Benchmark for CsZnSb (P63/mmc)

Lattice constant a
- lab: 4.559 Å (single crystal, 100 K, single-crystal X-ray diffraction)
- calculated, DFT-HSE06: 4.595 Å
- calculated, DFT-r2SCAN: 4.565 Å

Lattice constant c
- lab: 11.925 Å (single crystal, 100 K, single-crystal X-ray diffraction)
- calculated, DFT-HSE06: 12.15 Å
- calculated, DFT-r2SCAN: 12.15 Å